| compound | space group | case | measured | method | remark | result |
|---|---|---|---|---|---|---|
| rocksalt LuN (001) surface | - | t_film = 9.5 Å | - | DFT-PBE | - | ionization potential (IP) 3.27 eV |
| orthorhombic WMo2ReS8 | Pmm2 | phosphorus on the sulfur site (next to 1 Mo and 2 W), with 12.5% phosphorus | - | LDA (VWN) | - | near-Fermi-level density of states (DOS, window half-width ≈ 0.4 eV) 0.394 states/eV per atom |
| orthorhombic BaBiO2Cl (100) surface | Cmcm | t_film = 11.6 Å | bulk BaBiO2Cl (Cmcm): band gap = 3.71 eV (powder, UV-vis diffuse reflectance) | DFT-HSE06 | - | calculated lowest direct band-gap energy E_dir 3.054 eV |
| InGaS2 | P63mc | sheet, 1 layer | - | DFT (LDA) | doubtful | E_vac − E_CBM 4.94 eV |
| hexagonal KMgAs | P63mc | antimony on the magnesium site, 1 in every 8 substituted | - | AM05 | doubtful: it includes the strain energy of another functional's geometry | substitution energy 0.94 eV |
| CoAuPb4 | I422 | - | - | SevenNet-l3i5 (machine-learned potential) | - | minimum optical phonon frequency ω_min at the Γ point (imaginary modes negative) -55.59 cm-1 |
| tetragonal Re2Al | I4/mmm | neutral aluminum monovacancy, 27-atom cell, Al-rich growth conditions | - | SevenNet-l3i5 (machine-learned potential) | - | E_f 3.19 eV |
| monoclinic Ta5NbN6 | Cm | neutral tantalum monovacancy (site 4 of 4), supercell size: 24 atoms, reference: pure elements | - | DFT-r2SCAN | - | E_f 4.40 eV |
| hexagonal Ti3V2Si3 | P63/mcm | chromium on the vanadium site, 1 in every 8 substituted | - | DFT-PBEsol | - | near-Fermi-level density of states (DOS, window half-width ≈ 0.4 eV) 0.692 states/eV per atom |
| LaNi2Si | R-3m | (11-20) surface, 4.0 Å film | - | DFT-PBEsol | - | near-Fermi-level density of states (DOS, window half-width ≈ 0.2 eV) 0.953 states/eV per atom |
| Na3N | P6/mmm | O substituting for N, 1 in 8 | - | PBE+D3 | doubtful: the cell isn't fully relaxed | substitution energy -4.01 eV |
| rhombohedral RuCuAl4 | R-3m | neutral aluminum-on-ruthenium antisite defect, supercell size: 24 atoms, reference: pure elements | - | SevenNet-0 (machine-learned potential) | - | E_f 1.03 eV |
| NbSi2C3 | P3m1 | - | - | DFT-PBE | doubtful | near-Fermi-level density of states (DOS, window half-width ≈ 0.4 eV) 0.366 states/eV per atom |
| monoclinic PdSeS (001) surface | P21/c | t_film = 8.7 Å | - | DFT-PBE | doubtful: it includes the strain energy of another functional's geometry | surface energy σ 0.45 J/m2 |
| TiSnSe4 | P2/m | - | - | optB88-vdW | - | average volume per atom 25.2 Å³ per atom |
| FeB-type HfSi | Pnma | (100) surface, 10.3 Å film | - | DFT (LDA) | doubtful: it includes the strain energy of another functional's geometry | surface energy σ 2.88 J/m2 |
| rhombohedral CoNiSi4 | R-3m | neutral nickel monovacancy, 24-atom simulation cell | - | DFT (LDA) | - | avg. 1NN radial relaxation around the defect (+ outward, − inward) -0.060 Å; greatest distance moved by any host atom 0.079 Å |
| rhombohedral Cd3ZnS2Se2 | R3m | neutral zinc-on-cadmium antisite defect (site 1 of 3), 32-atom simulation cell | - | GLLB-SC | - | calculated largest eigenvalue gap in the neighborhood of the Fermi level 1.764 eV; calculated gap between the highest occupied and lowest unoccupied levels 1.764 eV |
| monoclinic Bi2SbGaTe6 | Cm | - | - | rev-vdW-DF2 | doubtful | near-Fermi-level density of states (DOS, window half-width ≈ 0.2 eV) 0.156 states/eV per atom |
| rock-salt ZnO | Fm-3m | (110) surface, 9.0 Å film | ZnO (P63mc): ionisation energy = 7.3 eV (n-type, photoelectric emission) | DFT-HSE06 | - | ionization potential (IP) 6.14 eV |
| trigonal BiSbTe | P3m1 | - | - | PET-MAD-S 1.6 (machine-learned potential) | - | average volume per atom 34.5 Å³ per atom |
| monoclinic YGaAlN3 (100) surface | P21 | t_film = 15.3 Å | - | SevenNet-0 (machine-learned potential) | - | surface energy σ 1.41 J/m2 |
| rhombohedral Al2TeSe | R3m | 2D sheet, number of layers: 3 | - | PBE+D3(BJ) | doubtful | E_vac − E_CBM 3.79 eV |
| tetragonal ZrCuInBi (100) surface | P4/nmm | t_film = 4.2 Å | - | optB88-vdW | - | near-Fermi-level density of states (DOS, window half-width ≈ 0.2 eV) 0.506 states/eV per atom |
| Ti3C2Si MAX phase | - | - | - | DFT-PBEsol | - | near-Fermi-level density of states (DOS, window half-width ≈ 0.4 eV) 0.297 states/eV per atom |
| cubic Ge3N4 | I-43d | - | - | DFT (LDA) | - | calculated largest eigenvalue gap in the neighborhood of the Fermi level 1.921 eV; calculated gap between the highest occupied and lowest unoccupied levels 1.921 eV |
| tetragonal CdZn4Se5 (100) surface | I-4m2 | t_film = 6.2 Å | Cd0.2Zn0.8Se (alloy, zincblende, F-43m): band gap = 2.37 eV (film, 300 K, spectroscopic ellipsometry) | DFT-PBEsol | - | calculated lowest direct band-gap energy E_dir 1.832 eV |
| SnGe2O6 | C2/c | (001) surface, 10.6 Å film | - | PBE+D3(BJ) | - | ionization potential (IP) 7.25 eV |
| Ga2AlN3 | Cm | - | Ga2AlN3 (alloy, P63mc): band gap = 4.09 eV (film, photoluminescence peak) | r2SCAN+D4 | - | calculated largest eigenvalue gap in the neighborhood of the Fermi level 3.061 eV; calculated gap between the highest occupied and lowest unoccupied levels 3.061 eV |
| rhombohedral PdPtSTe | R3m | 2D sheet, number of layers: 2 | - | DFT-r2SCAN | - | near-Fermi-level density of states (DOS, window half-width ≈ 0.2 eV) 0.511 states/eV per atom |
| HfPtGe2 | Pmn21 | (100) surface, 7.6 Å film | - | AM05 | doubtful: it includes the strain energy of another functional's geometry | surface energy σ 1.59 J/m2 |
| orthorhombic Li4TeSeO8 | Amm2 | - | - | DFT-PBE | doubtful: it includes the strain energy of another functional's geometry | formation energy from the elements -1.39 eV atom⁻¹ |